{"compound": "rhombohedral HgRuP2", "space_group": "R3m, #160", "system": "pressure: 1.5 GPa", "method": "PBE", "cell volume per atom [Å³ per atom]": 20.8}
{"compound": "trigonal InGaAlAs3", "space_group": "P3m1, #156", "method": "r2SCAN", "cell volume per atom [Å³ per atom]": 24.6}
{"compound": "rock-salt NaBr", "space_group": "Fm-3m", "method": "PBEsol", "cell volume per atom [Å³ per atom]": 26.1, "observed": "volume 26.64 Å³/atom (diffraction)"}
{"compound": "hexagonal RuIr", "space_group": "P-6m2, #187", "method": "r2SCAN+rVV10", "cell volume per atom [Å³ per atom]": 13.8}
{"compound": "Ru", "method": "r2SCAN", "cell volume per atom [Å³ per atom]": 13.5, "observed": "volume 13.57 Å³/atom (diffraction)"}
{"compound": "monoclinic ZrSn2SiO8", "space_group": "C2/m, #12", "method": "MACE-MPA-0 (machine-learned potential)", "cell volume per atom [Å³ per atom]": 11.5}
{"compound": "tetragonal KNb4O5F", "space_group": "P4/mmm, #123", "method": "PBEsol", "cell volume per atom [Å³ per atom]": 13.0, "observed": "volume 13.15 Å³/atom (diffraction)"}
{"compound": "monoclinic Cd2InVO6", "space_group": "C2/m, #12", "system": "+1% uniaxial deformation along [001]", "method": "PBEsol", "cell volume per atom [Å³ per atom]": 11.7}
{"compound": "In3GaS6", "space_group": "R3", "system": "+1.5% biaxial strain in the (0001) plane", "method": "r2SCAN", "cell volume per atom [Å³ per atom]": 21.6}
{"compound": "cubic CsPbBr3", "space_group": "Pm-3m", "method": "PBE", "cell volume per atom [Å³ per atom]": 43.3, "observed": "volume 40.45 Å³/atom (diffraction)"}
{"compound": "trigonal ZrNbS3Te", "space_group": "P3m1, #156", "method": "LDA", "cell volume per atom [Å³ per atom]": 20.6}
{"compound": "Ba2TiZrO6", "space_group": "P4/mmm", "method": "SevenNet-0 (machine-learned potential)", "cell volume per atom [Å³ per atom]": 14.3}
{"compound": "tetragonal Ru2Cu3Al5", "space_group": "P4/mmm, #123", "method": "PBE", "cell volume per atom [Å³ per atom]": 13.5}
{"compound": "wurtzite MgS", "space_group": "P63mc, #186", "method": "PBEsol", "cell volume per atom [Å³ per atom]": 22.5, "observed": "MgS (Fm-3m): volume 17.61 Å³/atom (diffraction)"}
{"compound": "monoclinic Ge3Si3N8", "space_group": "C2, #5", "system": "biaxially strained by +2.4% in the (010) plane", "method": "SevenNet-l3i5 (machine-learned potential)", "cell volume per atom [Å³ per atom]": 10.9}
{"compound": "elpasolite Rb2NaYF6", "space_group": "Fm-3m", "method": "PET-MAD-S 1.6+D3(BJ) (machine-learned potential)", "cell volume per atom [Å³ per atom]": 17.0, "observed": "volume 17.59 Å³/atom (diffraction)"}
{"compound": "CaIn2SbP", "space_group": "P63mc", "method": "MACE-MPA-0 (machine-learned potential)", "cell volume per atom [Å³ per atom]": 29.2}
{"compound": "rhombohedral HfTi4N5", "space_group": "R-3m, #166", "system": "biaxially strained by -1% in the (0001) plane", "method": "GFN1-xTB (tight binding)", "cell volume per atom [Å³ per atom]": 9.3}
{"compound": "hexagonal Nb5P6", "space_group": "P63/mcm, #193", "system": "biaxially strained by +1.5% in the (0001) plane", "method": "PET-MAD-S 1.6 (machine-learned potential)", "cell volume per atom [Å³ per atom]": 17.0}
{"compound": "Sn2Ge5C", "space_group": "P3m1", "method": "GFN1-xTB (tight binding)", "cell volume per atom [Å³ per atom]": 22.8}
{"compound": "monoclinic Ag9CuIn2Sn4", "space_group": "Cm, #8", "system": "+3% uniaxial deformation along [100]", "method": "PBEsol", "cell volume per atom [Å³ per atom]": 19.1}
{"compound": "AgCrS2", "space_group": "R3m", "system": "-2% uniaxial strain along [0001]", "method": "PET-OMat-S (machine-learned potential)", "cell volume per atom [Å³ per atom]": 18.4, "observed": "unstrained AgCrS2 (R3m): volume 18.11 Å³/atom (diffraction)"}
{"compound": "orthorhombic Pb2HfTiO6", "space_group": "Pmm2, #25", "system": "biaxially strained by -1% in the (001) plane", "method": "PET-MAD-S 1.6 (machine-learned potential)", "cell volume per atom [Å³ per atom]": 13.5}
{"compound": "orthorhombic YB3O6", "space_group": "Ibam, #72", "system": "biaxially strained by +2.4% in the (100) plane", "method": "PBEsol", "cell volume per atom [Å³ per atom]": 10.0}
{"compound": "α-Ga2O3", "system": "biaxially strained by -0.8% in the (0001) plane", "method": "GFN1-xTB (tight binding)", "cell volume per atom [Å³ per atom]": 10.3, "observed": "unstrained Ga2O3 (C2/m): volume 10.44 Å³/atom (273 K, diffraction)"}
{"compound": "tetragonal Si5C", "space_group": "I-4m2, #119", "system": "+1% uniaxial deformation along [001]", "method": "PBEsol", "cell volume per atom [Å³ per atom]": 16.4}
{"compound": "rock-salt CsF", "space_group": "Fm-3m", "method": "SevenNet-0 (machine-learned potential)", "cell volume per atom [Å³ per atom]": 28.7, "observed": "volume 27.11 Å³/atom (diffraction)"}
{"compound": "wurtzite LiCl", "method": "MS2", "cell volume per atom [Å³ per atom]": 20.2, "observed": "LiCl (Fm-3m): volume 17.00 Å³/atom (diffraction)"}
{"compound": "tetragonal LuAg2", "space_group": "I4/mmm, #139", "method": "PBE", "cell volume per atom [Å³ per atom]": 20.7}
{"compound": "trigonal Cu2CoAl", "space_group": "P-3m1, #164", "method": "r2SCAN", "cell volume per atom [Å³ per atom]": 12.2}
{"compound": "hexagonal Li3P", "system": "biaxially strained by +1% in the (0001) plane", "method": "r2SCAN", "cell volume per atom [Å³ per atom]": 14.9, "observed": "unstrained Li3P (P63/mmc): volume 14.63 Å³/atom (167 K, diffraction)"}
{"compound": "rhombohedral Ba2OS", "space_group": "R-3m, #166", "method": "MACE-MPA-0 (machine-learned potential)", "cell volume per atom [Å³ per atom]": 27.3}